Benchmark for Sr2(CN2)Cl2 (C2/m)

Volume: lab: 20.98 Å³/atom (diffraction) | calculated: PBEsol 20.66 Å³/atom; PET-OMAD-S (machine-learned potential) 20.56 Å³/atom; revPBE+D3(BJ) 21.4 Å³/atom; revPBE 22.7 Å³/atom; MACE-MPA-0 (machine-learned potential) 21.62 Å³/atom; r2SCAN 21.2 Å³/atom; N12 20.78 Å³/atom; r²SCAN+rVV10 20.83 Å³/atom; PBE 21.7 Å³/atom; PET-OMat-S (machine-learned potential) 21.73 Å³/atom